Simulation summary

## NiWO4(001) (No. 13), film thickness 4.9 Å
HSEsol results
remark: not the ground state
EA: 4.76 eV

## ZrTiHf4S12, two-dimensional structure
PBEsol results
EA: 5.48 eV

## Ga2AlB2P5(11-20) (No. 160), film thickness 7.2 Å
PBE results
EA: 4.38 eV

## orthorhombic LaScO3 (Pnma), (001) surface, 11.4 Å film
PBE results
EA: 1.85 eV

## wurtzite AlN(10-10) (No. 186), film thickness 5.4 Å
PBEsol results
EA: 3.19 eV
measured: AlN (P63mc): electron affinity = 1.9 eV

## ordered Cd0.5Zn0.5S0.5Se0.5(11-20) (No. 156), film thickness 6.2 Å
PBE results
EA: 3.95 eV

## arsenolamprite (As), two-dimensional structure, 1 ML
PBE+D3 results
EA: 3.83 eV

## rock-salt KCl (Fm-3m), (110) surface, 8.8 Å film
HSE06@PBE results
EA: 1.21 eV
measured: KCl (Fm-3m): electron affinity = 0.6 eV (published photoelectric threshold minus luminescence-excitation gap)

## Ga5AlAs6(010) (No. 8), film thickness 6.1 Å
HSE06@PBE results
EA: 4.55 eV

## Rb4HCl3(110) (No. 123), film thickness 12.9 Å
PBEsol results
EA: 0.94 eV

## rock salt GaN(001), film thickness 12.7 Å
PBE results
EA: 4.41 eV
measured: GaN (P63mc): electron affinity = 4.1 eV (n-type)

## Ga2NAs(100) (No. 31), film thickness 7.1 Å
r²SCAN+rVV10 results
EA: 3.95 eV

## SnGeO4 (P-421m), (100) surface, 7.0 Å film
PBE results
EA: 6.33 eV

## ordered Hf0.5Zr0.5O2(010) (No. 7), film thickness 10.5 Å
rev-vdW-DF2 results
EA: 3.40 eV

## orthorhombic MgSiN2 (Pna21), (100) surface, 8.0 Å film
PBE results
EA: 2.67 eV

## ordered Ge0.75Si0.25(010) (No. 44), H-terminated 6.5 Å slab
HSE06@PBE results
EA: 3.31 eV

## LiBiO3(11-20) (No. 167), film thickness 5.5 Å
LDA results
EA: 6.90 eV

## CuPt-ordered GaAlAs2 (R3m), (11-20) surface, 4.0 Å film
PBE results
EA: 3.71 eV

## Pb3S2Se(100) (No. 12), film thickness 12.9 Å
HSE06 results
EA: 3.42 eV

## ordered Cd0.5Hg0.5Se0.25Te0.75(11-20) (No. 156), film thickness 4.5 Å
PBEsol results
EA: 3.62 eV

## KSr2AsI2(11-20) (No. 187), film thickness 9.0 Å
PBEsol+D3(BJ) results
EA: 1.83 eV

## ordered MoSe1.5Te0.5, two-dimensional structure
PBEsol results
EA: 3.71 eV

## ordered Mg0.5Zn0.5O(11-20) (No. 156), film thickness 4.9 Å
PBE results
EA: 3.46 eV

## Janus PtSSe (P3m1), sheet, 4 layers
optB88-vdW results
remark: doubtful
EA: 5.69 eV